Task: estimate the r²SCAN result for Ta substituting for Y in YScPt2 in P21/m (1 in every 8 substituted).
Answer: substitution energy E_sub 1.9 eV

Q: What does r²SCAN give for a (100)-oriented Au7CuAl2 surface in I4/mmm (thickness t = 8.3 Å)?
A: The calculated bandgap is 0.0 eV.

Task: estimate the vdW-DF3-opt1 result for Y substituting for Ca in CaLaAuCu in F-43m (1 in 8) (remark: doubtful: it includes the strain energy of another functional's geometry).
Answer: substitution energy E_sub 0.0 eV

Q: What does HSE06 give for a (100)-oriented Nb3WMo2 surface in Cmmm (thickness t = 6.8 Å)?
A: The average DOS within approximately ±0.2 eV of the Fermi level is 0.872 states/eV per atom.

Task: estimate the r²SCAN result for a (001)-oriented TbScGe surface in I4/mmm (thickness t = 7.7 Å).
Answer: average DOS within approximately ±0.2 eV of the Fermi level 2.300 states/eV per atom, spin polarization around the Fermi energy -63.43 % and highest spin magnetic moment among all atomic sites 5.808 μ_B

Task: estimate the r2SCANh result for Ba3CaTa2O9 in P-3m1.
Answer: calculated maximum bandgap in the neighbourhood of the Fermi energy 4.707 eV and calculated energy of the lowest unoccupied state relative to the highest occupied state 4.707 eV

Q: What does PBEsol give for a (100)-oriented Hf2ZrN surface in Cmmm (thickness t = 9.6 Å)?
A: The surface energy per unit area is 2.0 J/m2.

Q: What does LDA give for a (11-20)-oriented Pt2Cu3Al2 surface in R3m (thickness t = 6.9 Å)?
A: The E_vac − EF is 4.7 eV.

Task: estimate the r2SCAN+rVV10 result for Mn2CoGa in F-43m (remark: doubtful: the average over energy may be far from the value at the Fermi level itself, and can even change the other way).
Answer: average DOS within approximately ±0.4 eV of the Fermi level 0.390 states/eV per atom and spin polarization around the Fermi energy 12.59 %

Q: What does HISS give for the (100) surface of Zn2SiF8 in C2/m (8.7 Å film)?
A: The valence band maximum below the vacuum level is 10.8 eV.

Task: estimate the r²SCAN result for Sr3Pd3Ga2Sn in Amm2.
Answer: mean interatomic distance between tin and its 6 nearest neighbouring atoms 2.900 Å

Q: What does PBEsol give for La2W3O12 in C2/c?
A: The enthalpy of formation is -2.7 eV per atom.
As measured, it has a formation enthalpy of -4540 kJ/mol.

Q: What does vdW-DF3-opt1 give for a (110)-oriented half-Heusler TiIrAs surface (thickness t = 6.2 Å)?
A: The E_vac − EF is 4.4 eV.

Task: estimate the MACE-MPA-0 (machine-learned potential) result for a neutral Gd vacancy in GdCu4In in F-43m (vs. pure elements, 24 atoms/cell).
Answer: energy of formation 2.2 eV

Q: What does PBEsol give for a (0001)-oriented Sr3Bi2 surface in R-3c (thickness t = 10.8 Å)?
A: The calculated bandgap is 0.2 eV.

Q: What does HSE03 give for Y3HfNi8 in R3m?
A: The average DOS within approximately ±0.4 eV of the Fermi level is 0.488 states/eV per atom.

Task: estimate the PBEsol result for ZrV9Mo2Si4 in P1 (dopants on mutually distant sites).
Answer: average DOS within approximately ±0.4 eV of the Fermi level 1.076 states/eV per atom

Q: What does HSE06 give for the (001) surface of TaNbC2 in I41/amd (8.9 Å film)?
A: The E_vac − EF is 3.5 eV.

Q: What does vdW-DF2 give for TiAuIn2 in P4/mmm?
A: The average DOS within approximately ±0.4 eV of the Fermi level is 0.581 states/eV per atom.

Q: What does r²SCAN give for the neutral Th self-interstitial in Ba2ThCu2Se5 in C2/m (supercell of 30 atoms)?
A: The largest displacement magnitude among host-lattice atoms is 1.485 Å.

Q: What does r2SCAN+D3(BJ) give for a sheet of TaFeTe2 in P3m1 (3L)?
A: The magnetization M is 0.2 μB/atom.

Q: What does HSE06 give for ZnTa2O6 in C2?
A: The calculated bandgap is 5.4 eV.
In the lab, ZnTa2O6 (Pbcn) shows a band gap of 4.36 eV.

Task: estimate the rVV10 result for a (110) film of Pd3In2Sb (about 12 Å thick (on the ordered crystal's own axes)).
Answer: E_vac − EF 4.6 eV

Q: What does SOGGA give for a (11-20)-oriented GdCuGe surface in P63/mmc (thickness t = 8.4 Å) (remark: doubtful: it includes the strain energy of another functional's geometry)?
A: The surface energy per unit area is 1.7 J/m2.

Task: estimate the r²SCAN result for Ni2Ge in P63/mmc.
Answer: average DOS within approximately ±0.4 eV of the Fermi level 0.538 states/eV per atom

Task: estimate the r²SCAN result for the (100) surface of Cd2SeTe in P4/nmm (4.2 Å film).
Answer: CBM depth below vacuum 4.0 eV

Q: What does LDA give for Ru substituting for Ge in ilmenite-type MgGeO3 in R-3 (1 in every 8 substituted)?
A: The total magnetization of the cell is 2 μ_B and the highest spin magnetic moment among all atomic sites is 1.407 μ_B.

Task: estimate the rVV10 result for Nb2CSTe in P3m1 (remark: without LO-TO splitting).
Answer: highest-frequency Γ mode without LO–TO splitting 551 cm^-1

Q: What does SevenNet-l3i5 (machine-learned potential) give for PtBiAs in P213?
A: The Hill-averaged Poisson ratio is 0.393, the vL (polycrystal) is 3.245 km s⁻¹, the shear sound speed (polycrystalline) is 1.365 km s⁻¹ and the Debye characteristic temperature from elastic data is 163.1 K.

Task: estimate the DD-RSH-CAM result for the neutral Br self-interstitial in PbBrI in R-3m (supercell of 24 atoms).
Answer: calculated maximum bandgap in the neighbourhood of the Fermi energy 3.045 eV, total magnetization of the cell 1 μ_B and highest spin magnetic moment among all atomic sites 0.170 μ_B

Task: estimate the OFR2 result for LaNi4Ga6 in P-6m2.
Answer: average DOS within approximately ±0.4 eV of the Fermi level 0.420 states/eV per atom

Task: estimate the HSE12 result for a sheet of ZrSe2 in P63mc (4L).
Answer: calculated direct gap Eg,dir 2.068 eV and hole effective mass (harmonic mean over directions) 0.201 m₀
When bulk ZrSe2 (P-3m1) is measured, the smallest direct gap is 1.61 eV.